| compound | space group | system | method | remark | result | experiment |
|---|---|---|---|---|---|---|
| cubic Ba2O6SnZr | Fm-3m | - | LDA | - | calculated widest gap near the Fermi level 4.060 eV; calculated gap between filled and empty levels 4.060 eV | BaZr0.5Sn0.5O3 (alloy, Pm-3m): band gap = 4.2 eV (UV-vis diffuse reflectance at room temperature) |
| trigonal AlInN3Sc | P3m1 | neutral Al-site vacancy, 24 atoms per supercell | PBE | doubtful: the moment doesn't fit the electron count, so bands are partly filled on this k-mesh | calculated widest gap near the Fermi level 1.593 eV; calculated gap between filled and empty levels 0.000 eV | - |
| monoclinic K6O7Si2 | P2_1/c | - | HSE06 | - | calculated widest gap near the Fermi level 5.278 eV; calculated gap between filled and empty levels 5.278 eV | - |
| rhombohedral B4C | R-3m | neutral C-site vacancy (2-fold site), 60 atoms per supercell | r2SCAN | - | calculated widest gap near the Fermi level 0.430 eV; calculated gap between filled and empty levels 0.430 eV | undoped B4C (R-3m): band gap = 2.09 eV (optical measurements) |
| orthorhombic GeHf2O8Sn | Cmmm | - | HSE06@PBE | - | calculated widest gap near the Fermi level 3.815 eV; calculated gap between filled and empty levels 3.815 eV | - |
| tetragonal H2KNa | P4/mmm | - | WC | - | calculated widest gap near the Fermi level 2.358 eV; calculated gap between filled and empty levels 2.358 eV | - |
| orthorhombic HfO8Ti2Zr | Imm2 | Al dopant on a Ti site (site 2 of 2), 16.7% Al doping | PBEsol | - | calculated widest gap near the Fermi level 2.372 eV; calculated gap between filled and empty levels 0.000 eV | - |
| ScIn2GaO6 | R3 | Pb substituting for Ga, 1 in 4 | PBE0 | - | calculated widest gap near the Fermi level 1.663 eV; calculated gap between filled and empty levels 1.224 eV; largest spin moment on one atom 0.148 μB | - |